When monoclinic SnNbVS6 [Cm] is calculated with DFT (r2SCAN), the net magnetic moment is 0.2 μB per atom.
When α-LiAlO2 [R-3m] is calculated with revPBE, the calculated smallest direct gap is 6.386 eV.
When TiTaNbC3 [P3m1] is calculated with DFT (LDA), the lowest optical phonon at the zone centre (negative if imaginary) is 121.0 cm⁻¹.
Measurements on MnMoO4 (C2/m) find a volume of 14.23 Å³/atom (diffraction). When wolframite-type MnMoO4 [P2/c] is calculated with DFT (PBE) (remark: not the ground state), the volume is 11 Å³ per atom.
Measurements on SrHfO3 (cubic perovskite, Pm-3m) find a band gap of 6.1 eV. When tetragonal SrHfO3 is calculated with RPBE, the calculated widest gap near the Fermi level is 4.098 eV and the calculated gap between filled and empty levels is 4.098 eV.
When a sheet of PbBi2Te4 is calculated with hybrid DFT (HSE06), the ionization potential is 5.8 eV.
We ran PET-OMat-S (machine-learned potential) on the (100) surface of ThSbTe [P4/nmm] (8.8 Å film) and found that its surface energy is 0.7 J/m².
When the (11-20) surface of PbSnSe2 [R-3m] (8.5 Å film) is calculated with DFT (PBEsol), the electron affinity is 3.8 eV.
We ran DFT (PBEsol) on orthorhombic HfRu2IrO8 [Pmmm] and found that its density of states within about 0.4 eV of the Fermi level is 0.574 states/eV per atom.
When the (11-20) face of rhombohedral GaAlO3 [R3m] (d_slab = 10.8 Å) is calculated with TPSS, the electron affinity is 4.3 eV.
When a substitutional Mn impurity at the Mo site (Mn_{Mo}) in hexagonal NiMoP2 [P6_3/mmc] (1 out of 8) is calculated with DFT (r2SCAN), the density of states within about 0.4 eV of the Fermi level is 0.320 states/eV per atom, the spin polarisation near the Fermi level is 7.22 % and the largest spin moment on one atom is 2.591 μB.
We ran rigid-ion Morse (force field) on the (110) face of monoclinic ZrTiO4 [C2/m] (d_slab = 7.3 Å) and found that its surface energy is 1.5 J/m².
When a substitutional Ge impurity at the In site (Ge_{In}) (site 2 of 2) in monoclinic In2Ga3AlN6 [Cm] (1 out of 6) is calculated with PET-OMAD-S (machine-learned potential), the substitution energy is -0.7 eV.
When rhombohedral In3GaSbP3 [R3m] is calculated with PET-MAD-S 1.6 (machine-learned potential), the bulk modulus is 61 GPa.
We ran AM05 on a neutral Al vacancy in Ga3AlN4 [P-43m] (32-atom cell, from the pure elements) (remark: doubtful: it includes the strain energy of another functional's geometry) and found that its formation energy is 9.2 eV.
We ran MACE-MPA-0 (machine-learned potential) on the (0001) face of hexagonal Fe3Sn [P6_3/mmc] (d_slab = 6.4 Å) and found that its surface energy is 1.4 J/m².
When a substitutional Zr impurity at the Hf site (Zr_{Hf}) in tetragonal HfNi2Si2 [I4/mmm] (1 out of 5) is calculated with DFT (PBE), the density of states within about 0.4 eV of the Fermi level is 0.544 states/eV per atom.
We ran DFT (PBE) on monoclinic Co3Ni2Si10 [C2/m] and found that its lattice constant a is 12.60 Å, its lattice constant b is 3.802 Å, its lattice constant c is 9.324 Å and its β of the conventional cell is 119.5 °.
When WMoSe3Te [P3m1] is calculated with r2SCAN+rVV10, the calculated widest gap near the Fermi level is 0.449 eV and the calculated gap between filled and empty levels is 0.449 eV.
We ran PET-MAD-S 1.6 (machine-learned potential) on K4AgAuSb2 [C2/m] and found that its formation energy is -0.6 eV per atom.
As measured, GaN (wurtzite, P63mc) has an electron affinity of 4.1 eV (298 K). When the (110) surface of zinc-blende GaN [F-43m] (9.5 Å film) is calculated with DFT (PBE), the electron affinity is 4.1 eV.
We ran PET-OMat-S+D3(BJ) (machine-learned potential) on a neutral Mo-site vacancy (V_{Mo}) (next to 3 S and 3 Se) in trigonal MoWS3Se [P3m1] (36-atom supercell, elemental reference states) and found that its formation energy is 5.3 eV.
When a two-dimensional (2D) nanosheet of rhombohedral GeBi2Te4 [R3m] (2 ML) is calculated with DFT (LDA) (remark: doubtful), the work function is 5.5 eV.
When the (11-20) face of trigonal Ge3SSeTe [P3m1] (d_slab = 7.9 Å) is calculated with SevenNet-l3i5 (machine-learned potential) (remark: doubtful: the cells may differ in a second way, such as a distortion that only some of them made, so their differences needn't come from the stated change), the surface energy is 0.2 J/m².
When a substitutional C impurity at the N site (C_{N}) (next to 3 Ge) in hexagonal Ge3Si3N8 [P-6] (1 out of 16) is calculated with DFT (PBEsol) (remark: doubtful), the calculated widest gap near the Fermi level is 2.052 eV and the calculated gap between filled and empty levels is 0.000 eV.
When monoclinic SrCaHf2O4F4 [Pm] is calculated with DFT (LDA) (remark: doubtful), the hole mass (harmonic mean over directions) is 5.788 m_e.
We ran DFT (PBEsol) on the (11-20) face of rhombohedral Pb4CdSTe4 [R3m] (d_slab = 4.4 Å) and found that its ionization potential is 4.9 eV.
In the lab, InTe (Fm-3m) shows a volume of 29.22 Å³/atom (diffraction). When rock-salt InTe is calculated with DFT (PBE), the volume is 31 Å³ per atom.
We ran PBE0@PBE on a neutral S-site vacancy (V_{S}) (site 2 of 5) in trigonal Cd6S5Se [P3m1] (supercell of 36 atoms) and found that its calculated widest gap near the Fermi level is 2.483 eV and its calculated gap between filled and empty levels is 2.483 eV.
Experiment gives NaCrSe2 (R-3m) a volume of 20.50 Å³/atom (300 K, diffraction). When rhombohedral NaCrSe2 [R-3m] is calculated with DFT (PBEsol), the volume is 20 Å³ per atom.
When a substitutional Pb impurity at the Al site (Pb_{Al}) (next to 1 As and 3 P) in orthorhombic Al4P3As [Amm2] (1 out of 16) is calculated with r2SCAN+rVV10 (remark: doubtful: it includes the strain energy of another functional's geometry), the substitution energy is 2.7 eV.
We ran vdW-DF2 on a substitutional C impurity at the N site (C_{N}) (site 4 of 4) in rhombohedral ScAl5N6 [R3] (1 out of 12) (remark: doubtful: it includes the strain energy of another functional's geometry) and found that its substitution energy is 4.3 eV.